DFT results

Cu2MnIn [Fm-3m]
functional: RPBE
ΔEf: 0.05 eV/atom

rock-salt NaBr [Fm-3m]
functional: PET-OMat, Reuss's bound at 300 K, on a structure that the potential relaxed and DFT didn't
bulk modulus K: 14 GPa
experimental value: bulk modulus = 20.6 GPa

LiSrAl3N4 [P-1]
functional: LDA
calculated band-gap energy: 2.84 eV
experimental value: optical gap = 4.7 eV

tungsten(IV) telluride (WTe2) [Pmn2_1]
functional: r²SCAN+D4
ΔEf: -0.12 eV/atom
experimental value: formation enthalpy = -38 kJ/mol (single crystal, 298.15 K, fluorine combustion calorimetry)

iridium (Ir)
functional: B3LYP
bulk modulus K: 341 GPa
experimental value: bulk modulus = 370.37 GPa (cubic, 298 K)

spinel zinc cobaltite
functional: revPBE+D3
ΔEf: -1.12 eV/atom

D022 niobium trialuminide
functional: r2SCAN
lattice constant a: 3.834 Å
c lattice constant: 8.578 Å
experimental value: a = 3.845, c = 8.601 Å (diffraction)

corrosive sublimate (HgCl2) [Pnma]
functional: PET-MAD (a learned potential that was trained on r²SCAN), at its own relaxed structure and not DFT's
ΔEf: -0.80 eV/atom
experimental value: formation enthalpy = -220 kJ/mol (298 K, thermochemical tables)

X2-Y2SiO5 [C2/c]
functional: B3LYP
calculated minimum vertical gap between the valence and conduction bands: 6.71 eV
experimental value: optical gap = 6.69 eV (8 K)

geversite (platinum diantimonide)
functional: PBE
average volume per atom: 23.4 A^3/atom
experimental value: volume = 22.28 Å³/atom (diffraction)

corundum-type Ti2O3 [R-3c]
functional: BLYP
bulk modulus K: 201 GPa
experimental value: bulk modulus = 207.6 GPa (adiabatic)

bytízite (Cu3SbSe3), at the r²SCAN equilibrium geometry
functional: PBE0
calculated band-gap energy: 1.96 eV
experimental value: optical gap = 0.95 eV (roughly, from a Tauc plot for an indirect gap, at room temperature, by optical absorption, on a powder)

C14 TiCr2 [P63/mmc]
functional: r²SCAN+rVV10
lattice constant a: 4.845 Å
c lattice constant: 7.766 Å
experimental value: a = 4.932, c = 7.961 Å (MgZn2 type (C14), high-temperature phase)

pyrite-type RuS2 [Pa-3]
functional: HSE06
calculated minimum vertical gap between the valence and conduction bands: 2.40 eV
experimental value: smallest direct gap = 1.85 eV

CuSe3Br [Pmna]
functional: PBE
lattice constant a: 14.487 Å
b: 5.137 Å
c lattice constant: 7.528 Å
experimental value: a = 14.363, b = 4.488, c = 7.696 Å (diffraction, on the paper's own axes)

stibnite Sb2S3 [Pnma]
functional: PBE0
ΔEf: -0.27 eV/atom
experimental value: formation enthalpy = -36 kcal/mol (298 K)